Calculated properties

ordered Si₀.₅Ge₀.₅ (space group No. 11) was studied in DFT (r2SCAN) (remark: without LO-TO splitting), where its highest phonon wavenumber at q = 0 (without LO–TO splitting) equals 493 cm-1. In experiments on Si0.5Ge0.5 (diamond-type random alloy, Fd-3m), the highest zone-centre phonon is 490 cm⁻¹ (film, 300 K, Raman scattering).

Al₂BiLaO₆ (space group No. 164) was studied in DFT (PBE), where its average electron effective mass equals 0.47 m_e.

Within DFT (PBE), GaSc₂YN₄ (space group No. 123) ((001) biaxial strain, ε = -0.75%) is found to have a unit-cell edge length a of 3.267 Å, a lattice constant c of 9.005 Å, a crystallographic density D_x of 5.261 g/cm3, an avg. NN distance r_NN of 2.149 Å, a shortest Sc–X distance (X in the first shell) of 2.097 Å and a first-shell Sc bond distance (max.) of 2.405 Å.

Within DFT (PBEsol), ordered Hg₀.₂₅Cd₀.₇₅S₀.₇₅Se₀.₂₅ (space group No. 156) (using the HgZn₃S₃Se cell parameters) is found to have an avg. NN distance r_NN of 2.389 Å and a mean distance d_avg of the 4 nearest atoms from the Cd site of 2.408 Å.

MnP-type tungsten monophosphide was studied in RPBE, where its DOS near E_F (about ±0.2 eV) equals 0.414 states/eV per atom.

Within DFT (PBEsol), orthorhombic nickel monogermanide (space group No. 62) (under +4.5% shear between [100] and [010]) is found to have a DOS near E_F (about ±0.2 eV) of 0.334 states/eV per atom.

ordered Sn₀.₅Ge₀.₅O₂ (space group No. 65) ((001) biaxial strain, ε = -2%) was studied in DFT (PBEsol) (remark: without LO-TO splitting), where its highest phonon wavenumber at q = 0 (without LO–TO splitting) equals 811 cm-1.

Within DFT (PBEsol), ordered Zr₀.₅Ti₀.₅GeSi (space group No. 5) ((001) biaxial strain, ε = +2%) is found to have a calculated band gap of 0.00 eV.

Within DFT (PBE), hafnium(IV) selenide (space group No. 14) ((100) plane strained biaxially by +2%, remaining dimensions unchanged) is found to have a calculated band gap of 0.57 eV. As measured, HfSe2 (P-3m1) has a band gap of 1.13 eV (n-type).

Within DFT (PBEsol), Cs₂GeCl₃I₃ (space group No. 160) is found to have a calculated minimum direct band gap of 0.226 eV.

hexagonal yttrium disilicide was studied in DFT (PBEsol) (remark: doubtful), where its avg. NN distance r_NN equals 2.585 Å and its mean distance d_avg of the 3 nearest atoms from the Si site equals 2.353 Å.

Hg4ZnTe5 (space group I-4m2) (+0.75% biaxial strain in the (110) plane) was studied in DFT (PBE), where its unit-cell edge length a equals 4.640 Å, its lattice constant c equals 33.09 Å, its crystallographic density D_x equals 7.019 g/cm3, its avg. NN distance r_NN equals 2.834 Å, its shortest Zn–X distance (X in the first shell) equals 2.730 Å and its first-shell Zn bond distance (max.) equals 2.730 Å.

Within DFT (r2SCAN), SnPd₂Li (space group No. 225) is found to have a lowest optical-branch frequency at the BZ center (negative for an imaginary mode) of 111.3 cm-1.

ordered Mg₀.₅Cd₀.₅SnO₃ (space group No. 146) was studied in MACE-MPA-0 (machine-learned potential), where its atomic volume equals 12.5 Å³ per atom.

chalcopyrite copper gallium ditelluride ((001) biaxial strain, ε = +0.8%) was studied in r2SCAN+D3(BJ)-ATM, where its energy relative to the unstrained structure equals 0.753 meV per atom and its direction-averaged in-plane stress σ_ip (positive for tension) equals 0.577 GPa.

Within DFT (PBE), ordered Ta₀.₅Nb₀.₅Ru (space group No. 123) ((001) plane strained biaxially by -3.6%, remaining dimensions unchanged) is found to have a DOS near E_F (about ±0.2 eV) of 0.822 states/eV per atom, an energy relative to the unstrained structure of 74.12 meV per atom and a direction-averaged in-plane stress σ_ip (positive for tension) of -22.16 GPa.

Within SevenNet-l3i5 (machine-learned potential), Pd (space group Fm-3m) is found to have an atomic volume of 15.5 Å³ per atom. When it is measured, the volume is 14.71 Å³/atom (diffraction).

MgBaC₂O₆ (space group No. 167) was studied in DFT (PBE), where its hole eff. mass (directional harmonic avg.) equals 4.418 m_e.

Ti₂CaPbO₆ (space group No. 123) (pressure: 4.5 GPa) was studied in DFT (PBE), where its unit-cell edge length a equals 3.892 Å, its lattice constant c equals 7.794 Å, its crystallographic density D_x equals 6.175 g/cm3, its avg. NN distance r_NN equals 2.094 Å, its shortest O–X distance (X in the first shell) equals 1.908 Å and its first-shell O bond distance (max.) equals 1.989 Å.

ordered Ga₀.₅Al₀.₅P (space group No. 8) was studied in DFT (PBE), where its atomic volume equals 20.9 Å³ per atom.

Within PBE+D3(BJ), ordered GaSe₀.₂₅S₀.₇₅ (space group No. 156) ((0001) biaxial strain, ε = -0.8%) is found to have a (0001) out-of-plane strain of 0.407 %.

2H-tungsten(IV) sulfide ((0001) biaxial strain, ε = +3%) was studied in LDA (VWN), where its hole eff. mass (directional harmonic avg.) equals 0.595 m_e. As measured, WS2 (single-layer 2H, P63/mmc) has a hole mass of 0.45 m_e (monolayer, doped, 85 K, ARPES).

Within DFT (PBEsol), SnAgMgLi (space group No. 216) is found to have a B_0 of 59 GPa.

Within DFT (PBEsol), GaAl3NSb3 (space group Cm) is found to have a mean distance d_avg of the 4 nearest atoms from the N site of 2.054 Å.

Within rVV10, CdSnSSe (space group No. 123) is found to have a formation energy of -0.51 eV atom⁻¹.

Within revPBE, B2 CuPd (pressure: 3 GPa) is found to have a ⟨v_F⟩ of 3.882 10⁵ m/s.

Within DFT (PBE), Pd₂CoTi₃Ge₃ (space group No. 38) (-2% axial strain in the [001] direction) is found to have an atomic volume of 15.1 Å³ per atom.

Within SCAN, Al₉NbZr₂ (space group No. 12) is found to have a DOS near E_F (about ±0.4 eV) of 0.288 states/eV per atom.

BiTl₆SbO₆ (space group No. 8) was studied in DFT (PBE), where its average electron effective mass equals 0.52 m_e.

InGa₂N₂Sb (space group No. 156) was studied in r2SCAN+rVV10, where its crystallographic density D_x equals 6.153 g/cm3, its avg. NN distance r_NN equals 2.115 Å, its unit-cell edge length a equals 3.287 Å, its lattice constant c equals 11.65 Å and its mean distance d_avg of the 3 nearest atoms from the In site equals 2.108 Å.

KF (space group Fm-3m) (at 10 GPa) was studied in GW (G0W0 from PBE), where its calculated minimum direct band gap equals 10.89 eV. In the lab, KF (NaCl structure, Fm-3m) at ambient pressure shows a band gap of 11.0 eV (approximate value).

Within DFT (PBEsol), Ni2Sn (space group P63/mmc) is found to have an atomic volume of 13.5 Å³ per atom.